Hf<sub>2</sub>Ge in I4/mcm, +0.75% equibiaxial strain in (001) by PW91 → DOS within ~0.2 eV of E<sub>F</sub> 0.396 states/eV per atom
hcp Ag in P63/mmc by GGA-PBEsol → DOS within ~0.2 eV of E<sub>F</sub> 0.280 states/eV per atom, average band velocity magnitude at E<sub>F</sub> 13.34 10⁵ m/s, orientationally averaged unscreened plasma frequency 9.096 eV, in-plane Drude plasma frequency 9.116 eV, Drude plasma energy ħω_p along the c axis 9.056 eV, bulk resistivity × MFP, directional mean 8.190 10⁻¹⁶ Ω m² [lab value: Ag (Fm-3m): plasma energy = 8.81 eV, plasma energy = 9.12 eV (Drude model), plasma energy = 9 eV (approximate, Drude plasma energy)]
B1 TaC, pressure: 10 GPa by GGA-PBEsol (remark: without LO-TO splitting) → highest-frequency Γ mode without LO–TO splitting 593 cm-1
AlB2-type ScB<sub>2</sub>, pressure: 3 GPa by r²SCAN → lowest optical phonon frequency at Γ (imaginary shown as negative) 427.7 cm-1, e-ph resistivity at 300 K (I ∥ ab) 8.022 μΩ·cm, e-ph resistivity at 300 K (I ∥ c) 8.982 μΩ·cm, dimensionless electron–phonon coupling λ<sub>el</sub>-ph 0.314, electronic mean free path at T = 300 K 14.04 nm [lab value: ScB2 (P6/mmm) at ambient pressure: resistivity = 55 μΩ cm (293 K, approximate, read from a figure)]
Ag3In in Pmm2 by GGA-PBEsol → bulk modulus B 102 GPa
CSiGe2 in P-4m2 by PET-OMAD-S (machine-learned potential) → elastic constant C<sub>44</sub> 90.42 GPa, Poisson's ratio ν<sub>H</sub> in the Hill approximation 0.252, Vickers hardness predicted by an empirical model 9.899 GPa, isotropic aggregate V<sub>P</sub> 6.469 km s⁻¹, shear sound speed (polycrystalline) 3.723 km s⁻¹, elastic Debye temperature θ<sub>D</sub> 485.8 K
α-LiGaO<sub>2</sub> in R-3m by HSE06@PBE → theoretical minimum direct band gap 5.901 eV [lab value: LiGaO2 (Pna21): band gap = 5.2 eV]
Sn<sub>2</sub>GeSi in P-4m2, +1.2% equibiaxial strain in (001) by LAK → theoretical energy band gap 0.46 eV
vacancy-ordered double perovskite Cs<sub>2</sub>SnCl<sub>6</sub> by r²SCAN → cell volume per atom 31.8 Å³ per atom [lab value: volume = 30.77 Å³/atom (diffraction)]
CdHgSe<sub>2</sub> in R3m by PET-OMAD-S (machine-learned potential) → bulk modulus B 51 GPa
NaCl-type BaO by GGA-PBE → shear modulus (VRH average) 34.55 GPa, Hill Young's modulus E<sub>H</sub> 89.15 GPa, elastic constant C<sub>11</sub> 114.8 GPa, elastic constant C<sub>12</sub> 48.80 GPa, elastic constant C<sub>44</sub> 35.62 GPa [lab value: shear modulus = 36.7 GPa, C11 = 125.7 GPa (single crystal, 293 K, ultrasonic), C12 = 50 GPa, C44 = 34.4 GPa (cubic, single crystal, 298 K)]
Pd in Fm-3m by revPBE → cell volume per atom 15.6 Å³ per atom [lab value: volume = 14.71 Å³/atom (diffraction)]
GaAl<sub>2</sub>NP<sub>2</sub> in P3m1, -1.5% equibiaxial strain in (0001) by r²SCAN → cell volume per atom 16.5 Å³ per atom
ZB InP, +2% axial strain along [111] at fixed cross-section by LDA (remark: without LO-TO splitting) → highest-frequency Γ mode without LO–TO splitting 303 cm-1 [lab value: unstrained InP (zincblende, F-43m): highest zone-centre phonon = 308.2 cm⁻¹ (4.2 K, quoted from earlier work)]
AlBN<sub>2</sub> in P-4m2 by LDA → theoretical minimum direct band gap 2.967 eV
Sr<sub>2</sub>CaNBi in P4/mmm by PET-OMAD-S (machine-learned potential) → elastic Debye temperature θ<sub>D</sub> 294.6 K
WC-type MoP by r²SCAN → resistivity–mean free path product in the basal plane 13.06 10⁻¹⁶ Ω m², product of resistivity and electron mean free path along the c direction 9.187 10⁻¹⁶ Ω m²
zinc-blende CdSe, +1% equibiaxial strain in (001) by GGA-PBE → electron effective mass 0.06 m₀ [lab value: CdSe (F-43m): electron mass = 0.119 m_e (film, doped, 10.5 nm, 4.2 K, cyclotron resonance)]
HfAu<sub>2</sub>Sn in Fm-3m by MACE-MPA-0 (machine-learned potential) (remark: doubtful: the cell is unstable against strain in DFT) → elastic constant C<sub>11</sub> 98.28 GPa, elastic constant C<sub>12</sub> 120.0 GPa, elastic constant C<sub>44</sub> 13.80 GPa
γ-TiAl in P4/mmm, +3% biaxial strain in the (001) plane, other dimensions held by r²SCAN (remark: without LO-TO splitting) → highest-frequency Γ mode without LO–TO splitting 288 cm-1
CsCl-type SiRu in Pm-3m by GGA-PBEsol → highest Γ-point phonon frequency of the simulation cell 325.1 cm-1, Poisson's ratio ν<sub>H</sub> in the Hill approximation 0.312, isotropic aggregate V<sub>P</sub> 7.080 km s⁻¹, shear sound speed (polycrystalline) 3.703 km s⁻¹, elastic Debye temperature θ<sub>D</sub> 534.1 K
Cs<sub>2</sub>NaVCl<sub>6</sub> in Fm-3m by r²SCAN → cell volume per atom 27.6 Å³ per atom [lab value: volume = 27.72 Å³/atom (296 K, diffraction)]
NbRh in P4/mmm by optB88-vdW → cell volume per atom 15.8 Å³ per atom [lab value: volume = 15.38 Å³/atom (diffraction)]
3C-GaP, -2.25% equibiaxial strain in (001) by GGA-PBE → theoretical minimum direct band gap 1.610 eV [lab value: unstrained GaP (F-43m): smallest direct gap = 2.78 eV (E0 end point of the alloy series)]